DFT results

According to DFT-PBE, the neutral O interstitial in hcp Re (36 atoms/cell) has a D(E) averaged from about 0.4 eV below to about 0.4 eV above E_F of 0.793 states/eV per atom.

At the HSE06@PBE level, the (11-20) surface of KO3Cl phase II in R3m (11.4 Å film) shows a calculated electronic band gap of 6.75 eV. Measurements on bulk KO3Cl (P21/m) find a band gap of 8.0 eV (reflection and photoemission yield spectra).

At the DFT (LDA) level, an atomically thin sheet of CoCrS2Br2 in Pmm2 (N = 2 layers) shows a highest spin magnetic moment among all atomic sites of 2.702 μ_B.

At the DFT (LDA) level, the (001) surface of Cu2Al3 in Immm (13.9 Å film) shows a vacuum work function of 4.20 eV.

According to WC, Ga4AlB3N4As4 in P3m1 has a D(E) averaged from about 0.4 eV below to about 0.4 eV above E_F of 0.063 states/eV per atom.

According to PBE+D3(BJ), a Cl-on-O substitution in montroydite (HgO) (substituted fraction x = 1/16) has a cell parameter a of 6.830 Å, a unit-cell parameter b of 5.613 Å, a lattice parameter c of 3.704 Å, a doped-site bond distance d_avg, averaged over the 2 nearest neighbours of 2.461 Å and a relative variation of the volume per atom of 3.223 %.

At the r2SCAN+D3(BJ)-ATM level, a N-on-O substitution (3-fold site) in ZrO2 (zirconium oxide) in Pca2_1 (substituted fraction x = 1/16) shows a total magnetization of the cell of 1 μ_B and a highest spin magnetic moment among all atomic sites of 0.649 μ_B.

According to HSE06@PBE, a sheet of WMoS2Se2 in Pm (1 layer) has a conduction band minimum below the vacuum level of 3.49 eV.

At the revPBE+D3(BJ) level, a neutral vacant O site in zinc-blende ZnO (32-site supercell, μ_Zn at the Zn-rich limit) (remark: doubtful: it includes the strain energy of another functional's geometry) shows a defect formation enthalpy ΔH_f of 1.04 eV.

At the PW91 level, an atomically thin sheet of tungstenite (WS2) in P6_3/mmc (N = 2 layers) shows a conduction band minimum below the vacuum level of 3.97 eV. As measured, WS2 (R3m) has an electron affinity of 3.62 eV (film, 1 layer, inverse photoemission with UPS).

At the DFT-PBE level, Ta3Nb3P2N4 in P1 shows a ρ of 10.20 g cm⁻³, an average nearest-neighbour interatomic distance of 2.277 Å, a cell parameter a of 4.324 Å, a unit-cell parameter b of 5.836 Å, a lattice parameter c of 6.871 Å and an average distance from P to its 6 nearest neighbors of 2.403 Å.

According to DFT-PBE, LiAgBa2F6 in Fm-3m has an average electron effective mass of 0.52 m_e.

At the DFT-PBE level, a (010)-oriented HfZr2CN2 surface in Imm2 (6.9 Å thick film) shows an average nearest-neighbour interatomic distance of 2.243 Å, a film thickness measured between the outermost atomic centers of 4.720 Å and a shortest interatomic distance of 2.167 Å.

According to DFT-HSE06, a (010)-oriented GeSc2SeTe3 surface in Imm2 (14.5 Å thick film) has a conduction band minimum below the vacuum level of 3.94 eV.

At the DFT (LDA) level, a (100) film of FeCoNi (about 12 Å thick ({0001} on the underlying hexagonal axes), with Rh for the outermost Co) shows a D(E) averaged from about 0.2 eV below to about 0.2 eV above E_F of 1.458 states/eV per atom, a spin polarization near the Fermi level of 7.74 % and a highest spin magnetic moment among all atomic sites of 1.718 μ_B.

According to r2SCAN+D3(BJ), a neutral vacant S site (site 6 of 6) in NbWS3Se in P1 (24 atoms/cell) has a D(E) averaged from about 0.4 eV below to about 0.4 eV above E_F of 0.340 states/eV per atom.